Computed values

r2SCAN gives Dy5Mg24 (I-43m) a mean Bader charge (Dy) of 0.84 e.
r²SCAN+U gives CaMnP4O12 (C2/c) an elastic constant (C46) of -9.1 GPa.
r2SCAN gives MgIrPtGa (F-43m) an electrons per atom (filled shells, Ir 5d) of 8.4, a band centre from the Fermi level (filled shells, Ir 5d) of -3.11 eV, an electrons per atom (filled shells, Pt 5d) of 9.1, a band centre from the Fermi level (filled shells, Pt 5d) of -4.28 eV, an electrons per atom (filled shells, Ga 4s) of 1.2 and a band centre from the Fermi level (filled shells, Ga 4s) of -8.26 eV.
HSE06 predicts that NiIr2Te4 (Fd-3m) has a calculated band gap of 0.0 eV.
r2SCAN predicts that YIrSn (Pnma) has a mean Bader basin volume (Y) of 15.2 Å³, a mean Bader basin volume (Ir) of 27.6 Å³ and a mean Bader basin volume (Sn) of 20.9 Å³.
r2SCAN gives Ba2Pd6AuP (C2/m) a states at Fermi level with spin-orbit coupling of 0.29 per eV per atom.
r²SCAN+U gives LaCo3Cr4O12 (Im-3) a highest NQR line (O) of 1.13 MHz.
r2SCAN gives Sr2Ag4Zn5 (Fmmm) a mean Bader basin volume (Sr) of 19.8 Å³, a mean Bader basin volume (Ag) of 23.4 Å³ and a mean Bader basin volume (Zn) of 19.2 Å³.
r2SCAN predicts that Y2Ag3ZnAl4 (P-4m2) has a states at the Fermi level per eV per atom of its element (Y 4d) of 0.84, a states at the Fermi level per eV per atom of its element (Ag 4d) of 0.065, a states at the Fermi level per eV per atom of its element (Zn 3d) of 0.013 and a states at the Fermi level per eV per atom of its element (Al 3p) of 0.39.
r²SCAN+U predicts that YFeO4 (I41/amd) has an other spins edge below the valence band top of 1.24 eV and an other spins edge above the conduction band bottom of 0.97 eV.
r²SCAN+U gives ScCrO4 (C2221) an electron mass (along a) of 1.9 m_e, an electron mass (along c) of 2.0 m_e and an electron mass (along b) of 6.2 m_e.
r²SCAN+SOC predicts that NaTlBeCl4 (P21/m) has a valence spin splitting of 0.00 meV, a valence spin splitting coefficient α of 0.00 eV Å, a conduction spin splitting of 0.00 meV and a conduction spin splitting coefficient α of 0.00 eV Å.
r2SCAN gives Y6SbP2Se3 (C2/m) a states at the Fermi level of 0.31 per eV per atom.
HSE06 gives Cs3K2IrO6 (C2/m) a sizes of the largest moments within atomic spheres (Ir) of 0.80 μB and a sizes of the largest moments within atomic spheres (O) of 0.24 μB.
r2SCAN gives NiIrGe2 (Pmn21) a nearest neighbours (Ir–Ge) of 2.40 Å and a nearest neighbours (Ni–Ge) of 2.41 Å.
r2SCAN gives UCo3 (R-3m) a magnetisation of 0.29 T and a spin polarisation at Fermi level of -49 %.
r2SCAN predicts that Y2PdZn (P4/mmm) has a resistivity times mean free path along worst axis of 14.2 ×10⁻¹⁶ Ω m².
r2SCAN gives the 99Ru Mössbauer spectrum of Ca4RuGa (C2/c) an isomer shift against Ru metal (Ru) of 0.12 mm/s, a quadrupole coupling (Ru) of 0.38 mm/s, a field gradient Vzz (Ru) of 4.95 ×10²¹ V/m² and a field gradient's asymmetry (Ru) of 0.45.
r²SCAN+U+rVV10 gives Cu2Br3F (C2/m) a net magnetic moment of 0.0 μB per atom.
r²SCAN+rVV10 predicts that La4BBr5 (C2/m) has a resistivity times mean free path along worst axis of 155 ×10⁻¹⁶ Ω m².
r2SCAN predicts that tetragonal Rb2KScF6 has a nearest neighbours (Sc–F) of 2.02 Å, a nearest neighbours (K–F) of 2.55 Å and a nearest neighbours (Rb–F) of 2.87 Å.
In experiments on CrB6H16 (P-1), the volume is 8.69 Å³/atom (193 K, diffraction). r²SCAN+rVV10 predicts that CrB6H16 (P-1) has a volume of 8 Å³ per atom.
r²SCAN+U predicts that Rb2TlCeCl6 (P21/c) has a net magnetic moment of 0.1 μB per atom.
r²SCAN+rVV10 predicts that MgAgBi (F-43m) has an elastic constant (C11) of 74.4 GPa, an elastic constant (C12) of 53.8 GPa and an elastic constant (C44) of 27.8 GPa.